Calculated properties

When Ni2B (tetragonal, I4/mcm) is measured, the formation enthalpy is -63.8 kJ/mol, or -0.22 eV/atom (298 K). With MS1, we obtain for orthorhombic Ni2B in Pnma, no. 62 (remark: doubtful: it includes the strain energy of another functional's geometry) a formation energy per atom of -0.21 eV/atom. Calculations on SrNi2P2 in I4/mmm with MACE-MPA-0 (machine-learned potential) yield a formation energy per atom of -0.79 eV/atom. With PET-OMAD-S+D3(BJ) (machine-learned potential), we obtain for Al6PAs5 in R3 a formation energy per atom of -0.38 eV/atom. Calculations on tetragonal Pt3Pd9Hf2Sc2 in I4/mmm, no. 139 with MACE-MPA-0 (machine-learned potential) yield a formation energy per atom of -0.95 eV/atom. With PET-MAD-S 1.6+D3(BJ) (machine-learned potential), we obtain for trigonal InSiS3 in P-31m, no. 162 a formation energy per atom of -0.82 eV/atom. Calculations on rhombohedral AgAuPdLa in R3m, no. 160 with r²SCAN+SOC (remark: doubtful: it includes the strain energy of another functional's geometry) yield a formation energy per atom of -0.62 eV/atom. Calculations on orthorhombic Ag2CaBaSeTeF2 in Imm2, no. 44 with optB88-vdW (remark: doubtful: it includes the strain energy of another functional's geometry) yield a formation energy per atom of -2.19 eV/atom. Calculations on rhombohedral GaAgMgBa in R3m, no. 160 with PBEsol yield a formation energy per atom of -0.26 eV/atom. Calculations on orthorhombic IrSr2Ge in Amm2, no. 38 with PBEsol yield a formation energy per atom of -0.44 eV/atom. Calculations on monoclinic Bi4In2Ba3 in C2/m, no. 12 with AM05 (remark: doubtful: it includes the strain energy of another functional's geometry) yield a formation energy per atom of -0.69 eV/atom. Calculations on YClBr2 in C2/m with LDA (remark: doubtful: it includes the strain energy of another functional's geometry) yield a formation energy per atom of -2.34 eV/atom. Experimentally, InS (Pnnm) has a formation enthalpy of -140 kJ/mol, or -0.7 eV/atom (298 K, thermochemical tables). Calculations on orthorhombic InS with r2SCAN yield a formation energy per atom of -0.70 eV/atom.